Within r²SCANh, CF2OS (P21/c) is found to have a theoretical electronic band gap of 4.69 eV. Within HSE, Pb2SnSe3 (P-3m1) is found to have a theoretical electronic band gap of 0.46 eV. As measured, Pb2SnSe3 (alloy, Fm-3m) has a band gap of 0.1 eV (film, doped, 2 K, infrared Landau-level magneto-spectroscopy). Within HSE, Al2GaIr6Zn3 (#65) is found to have a theoretical electronic band gap of 0.00 eV. Cr4HfTi (#51) was studied in HSE, where its theoretical electronic band gap equals 0.00 eV. antiperovskite Sc3InN (Pm-3m) (+0.5% uniaxial strain along [001]) was studied in GGA-PBEsol, where its theoretical electronic band gap equals 0.00 eV. ZrTi3Si3Ge (Pm) (+3.6% shear strain between [100] and [010]) was studied in HSEsol, where its theoretical electronic band gap equals 0.00 eV. Sr2MgTe3 (P-3m1) (P-3m1 order with 33% unlike pairs) was studied in LDA, where its theoretical electronic band gap equals 1.64 eV. Ge3U (#221) was studied in HSE, where its theoretical electronic band gap equals 0.00 eV. Experiment gives Ge3U (Pm-3m) a band gap of 0 eV (a metal, no gap). Within evGW0@r²SCAN, Ca3HfO7Zr (#107) (keeping the Ca3HfTiO7 lattice) is found to have a theoretical electronic band gap of 5.48 eV. Within HSE, La2Ir3CuAl4 (P-4m2) is found to have a theoretical electronic band gap of 0.00 eV. Ca3N6W2 (#139) (+2% (001) biaxial strain, out-of-plane dimension fixed) was studied in HSE, where its theoretical electronic band gap equals 0.00 eV. AlInPSb (#156) (keeping the InGaPSb lattice) was studied in HSE, where its theoretical electronic band gap equals 0.78 eV.